Experimentally, MgYAg (P-62m) has a volume of 23.37 Å³/atom (diffraction). Calculations on MgYAg [P-62m] with r2SCAN meta-GGA yield a V/N of 23 Å³/atom.
Calculations on the Cd₂O₄Sn (110) surface [C2/m, No. 12] (12.5 Å film) with HISS+SOC yield a valence band maximum below the vacuum level of 7.8 eV.
Calculations on a neutral missing indium atom (v_In) (next to 1 In and 3 Se) in ordered In₀.₅Ga₀.₅Se [P6̄m2, No. 187] (48-atom cell, from the pure elements) with DFT-LDA (remark: doubtful: it includes the strain energy of another functional's geometry) yield a formation energy E_f of 2.6 eV.
With HSE12s, we obtain for a (100) film of Sc4TiAs5 (about 8 Å thick ({310} on the underlying cubic axes), with Mg for the outermost Sc) a density of states N(E) averaged over approximately EF ± 0.2 eV of 0.067 states/eV per atom.
Experiment gives BaMoO4 (I41/a) an optical gap of 4.47 eV (scheelite, powder, ball-milled 30 min at 850 rpm, crystallite size 27 nm, UV-Vis absorption). Calculations on scheelite-type BaMoO4 [I41/a] with GGA-PBEsol yield a calculated largest Eg near the Fermi energy of 4.046 eV and a calculated highest occupied to lowest unoccupied eigenvalue gap of 4.046 eV.
Calculations on ordered Ga₀.₃₇₅Al₀.₆₂₅P₀.₁₂₅As₀.₈₇₅ [Pm, No. 6] with r2SCAN meta-GGA yield a lattice parameter along the a axis of 9.780 Å, a unit-cell parameter b of 3.996 Å, a lattice parameter c of 9.783 Å and a lattice parameter β (conventional cell) of 109.5 °.
Calculations on the Mo₄TaW₂ (110) surface [I4mm, No. 107] (8.9 Å film) with PET-MAD-S 1.6 (machine-learned potential) yield a surface energy σ of 3.1 J/m^2.
Calculations on a tantalum dopant on an indium site (Ta_In) in Bi2Te3-type In₂Te₃ [R3̄m, No. 166] (25% Ta) with SCAN yield a density of states N(E) averaged over approximately EF ± 0.4 eV of 0.485 states/eV per atom.